Calculated properties

compound & space group & system & method & remark & result & experiment \\
\hline
Tl3OI & Pm-3m & - & DFT (LDA) & - & formation enthalpy -0.51 eV/atom & - \\
Sn3Cu2In & P-6m2 & - & PET-OMat-S (machine-learned potential) & - & lowest optical phonon frequency at Γ (imaginary shown as negative) -29.15 cm-1 & - \\
ScYN2 & Cmmm & on the lattice of ScInN2 & DFT (LDA) & - & density of states within about 0.4 eV of the Fermi energy 0.062 states/eV per atom & - \\
SnGeO4 & Cmmm & under biaxial strain of -1.5% in the (001) plane & rigid-ion Morse (force field) & - & strain energy 7.371 meV atom⁻¹; mean in-plane stress (negative in compression) -7.551 GPa & - \\
Al6P3As2Sb & P-4m2 & - & DFT-PBEsol & - & lowest optical phonon frequency at Γ (imaginary shown as negative) 56.04 cm-1 & - \\
Y2Mn3FeAl4C2 & Fmmm & - & PET-OMat-S (machine-learned potential) & - & bulk elastic modulus 139 GPa & - \\
Ga4N3As & P3m1 & under biaxial strain of +3% in the (10-10) plane & r2SCAN+D3(BJ)-ATM & - & density of states within about 0.2 eV of the Fermi energy 0.088 states/eV per atom; mean in-plane stress (negative in compression) 7.526 GPa & - \\
HfTiSi & I4/mmm & - & DFT-r2SCAN & - & density 8.252 g/cm³; average nearest-neighbour interatomic distance 2.689 Å; cell length a 3.746 Å; c-axis length 14.60 Å; smallest separation between any titanium atom and another atom 2.649 Å & - \\
Sc2ZnAl & P4/mmm & under biaxial strain of +1% in the (110) plane & DFT-PBEsol & - & lowest optical phonon frequency at Γ (imaginary shown as negative) 149.6 cm-1 & - \\
Ni2CuZn5 & I4/mmm & - & DFT-PBEsol & - & formation enthalpy -0.17 eV/atom & - \\
CuV2O6 & P-1 & [001] axis strained uniaxially by -0.5% & WC & - & largest local magnetic moment (spin contribution) 0.550 μ_B & unstrained CuV2O6 (triclinic, P-1): ordered moment 0.72 μB (for Cu, 0 K, powder neutron diffraction with NMR extrapolation) \\
YRuRh2C & P4/mmm & - & PET-OMat-S (machine-learned potential) & without LO-TO splitting & maximum zone-center phonon frequency (no LO-TO splitting) 388 cm-1 & - \\
BaCaLi2Zn2 & P-3m1 & - & DFT-HSE06 & - & formation enthalpy -0.09 eV/atom & - \\
Ti2In2N & R-3m & - & TM & - & cell volume per atom 16.2 Å^3/atom & - \\
CrFe2Ir9 & P-3m1 & - & DFT (LDA) & - & density of states within about 0.4 eV of the Fermi energy 1.219 states/eV per atom; near-E_F spin polarization 7.70 %; largest local magnetic moment (spin contribution) 1.716 μ_B & - \\
Mg2ScCu3 & P4/mmm & - & DFT (LDA) & doubtful: it includes the strain energy of another functional's geometry & formation enthalpy -0.10 eV/atom & - \\